First-principles data

crystal, symmetry, case, functional, remark, result, experiment
1T-chromium disulfide, -, -, r²SCAN+rVV10, doubtful: it includes the strain energy of another functional's geometry, formation energy from the elements -0.81 eV per atom, -
C4H6O2, "P2_1/c, No. 14", -, r²SCAN+D4, doubtful: the cell isn't fully relaxed, mean atomic volume 8.4 Å³/atom, "volume = 8.96 Å³/atom (180 K, diffraction)"
GaAl2As3, P3m1, +2.4% biaxial strain in the (0001) plane, DFT (PBEsol), -, directional harmonic mean hole mass ⟨1/m_h*⟩⁻¹ 0.151 m₀; total energy per atom referenced to zero strain 12.37 meV per atom; ⟨σ_∥⟩ (tension positive) 3.498 GPa, -
C4H8N3O4As, P1, -, rVV10, without LO-TO splitting, maximum zone-center phonon frequency (no LO-TO splitting) 3423 cm⁻¹, -
cerium fluorosulfide, "P4/nmm, No. 129", -, DFT (PBEsol), -, optical reflectivity at a wavelength of 589 nm 22.46 %; index of refraction at 589 nm 2.771; 589 nm extinction coefficient 0.273; index of refraction at 193 nm 2.924; 193 nm extinction coefficient 1.654, "refractive index = 2.03 (at 589 nm, middle principal value)"
hexagonal delafossite ScCuO2, -, +3.6% shear strain between [1-100] and [11-20], rigid-ion Morse (force field), -, total energy per atom referenced to zero strain 1.684 meV per atom; σ_shear 2.397 GPa, -
Ba2Pt3CuSn4, "P-4m2, No. 115", +3% uniaxial strain along [001], hybrid DFT (HSE06), -, computed electronic band gap 0.00 eV, -
LuFeSi, "Pnma, No. 62", -, DFT (PBEsol), -, incompressibility 141 GPa, -
Hf3TiCr2Si4, Amm2, +1% uniaxial strain along [100], hybrid DFT (HSE06), -, DOS within ~0.2 eV of E_F 0.310 states/eV per atom; total energy per atom referenced to zero strain 1.008 meV per atom; longitudinal stress in uniaxial tension (+) or compression (−) 1.986 GPa, -
MgPb2Zn3Te6, Pmm2, -, DFT (LDA), -, computed electronic band gap 0.59 eV, -
Cd2Pb3Sn3S8, "Pmm2, No. 25", +1.5% uniaxial strain along [100], DFT (r2SCAN), -, computed electronic band gap 0.00 eV, -
RbHg2ScTe4, "I222, No. 23", +2.25% shear strain between [010] and [100], sX-LDA, -, computed electronic band gap 1.66 eV, -
SrCaNb2O6, "Pmn2_1, No. 31", +0.75% uniaxial strain along [010], BEEF-vdW, -, DOS within ~0.4 eV of E_F 0.315 states/eV per atom, -
AlB4N5, "I-4m2, No. 119", -0.5% biaxial strain in the (100) plane, DFT (PBEsol), -, mean atomic volume 6.6 Å³/atom, -
Na2CdBr4, "Cmmm, No. 65", -1.5% uniaxial strain along [001], hybrid DFT (HSE06), doubtful, directional harmonic mean hole mass ⟨1/m_h*⟩⁻¹ 1.625 m₀, -
Ag6Si, "P4/mmm, No. 123", -, hybrid DFT (HSE06), without LO-TO splitting, maximum zone-center phonon frequency (no LO-TO splitting) 267 cm⁻¹, -
MgHg4SeTe4, "Imm2, No. 44", -, PET-OMAD-S (machine-learned potential), -, mean atomic volume 33.2 Å³/atom, -
Pb5Ge3O8, "I4mm, No. 107", -, DFT (PBEsol), -, directional harmonic mean hole mass ⟨1/m_h*⟩⁻¹ 1.375 m₀; median of the optical transition energies 4.524 eV, -
C8H9NOSe, "P-1, No. 2", at 1.5 GPa, r²SCAN+D3(BJ), -, directional harmonic mean hole mass ⟨1/m_h*⟩⁻¹ 3.179 m₀, -
HfTi3N2, "P4mm, No. 99", "+2.25% uniaxial strain along [001], other dimensions held", DFT (r2SCAN), -, DOS within ~0.2 eV of E_F 0.460 states/eV per atom; total energy per atom referenced to zero strain 5.759 meV per atom; longitudinal stress in uniaxial tension (+) or compression (−) 6.042 GPa, -
ZrW2MoC4, "C2/m, No. 12", -, vdW-DF2, "doubtful: the cells may differ in a second way, such as a distortion that only some of them made, so their differences needn't come from the stated change", formation energy from the elements -0.12 eV per atom, -
LiScHf2O6, R3, -, N12-SX, -, mean atomic volume 11.8 Å³/atom, -
C6H4N2O, "P2_1/c, No. 14", at 2 GPa, HSE06+D3, -, lattice parameter along the a axis 7.552 angstrom; unit-cell parameter b 5.840 angstrom; lattice parameter c 11.07 angstrom; density 1.634 g/cm3; avg. NN distance r_NN 1.146 angstrom; minimum distance from O to its nearest neighbors 1.285 angstrom, "C6H4N2O (P21/c): a = 7.874, b = 6.058, c = 11.628 Å (single crystal, 295 K, single-crystal X-ray diffraction, on the paper's own axes)"
PtNiGe2, "Pm, No. 6", -2.4% biaxial strain in the (100) plane, PET-OMat-S (machine-learned potential), -, total energy per atom referenced to zero strain 10.81 meV per atom; ⟨σ_∥⟩ (tension positive) -4.707 GPa, -